Crystal	Symmetry	Case	Method	Calculated VBM–CBM gap [eV]	experiment
AlGd	-	(110)-oriented slab, about 8 Å thick, with indium in place of the outermost aluminum	PBEsol+SOC	0.00	-
Ga2Ta3Zr(110) surface	Fmm2	film 8.9 angstroms in thickness	AM05	0.00	-
wurtzite ZnS	P63mc	-	HSE06 hybrid DFT	3.46	band gap = 3.91 eV (2H, 2 K, gap at Gamma)
AlHg2ZnSr2	P-6m2	-	HSE06 hybrid DFT	0.00	-
ordered In0.2Al0.8N(100) surface	I-4	film 14.2 angstroms in thickness	PBEsol+D3	0.87	In0.2Al0.8N (alloy, P63mc): band gap = 4.44 eV (film, in the basal plane, 300 K, spectroscopic ellipsometry)
HfTlSe2Cl	P21/m	-	DFT (PBEsol)	0.82	-
Mg2RhSi	P63/mmc	-	DFT-LDA	0.00	-
Ru2Ag3Cu3	C2/m	-	vdW-DF2	0.00	-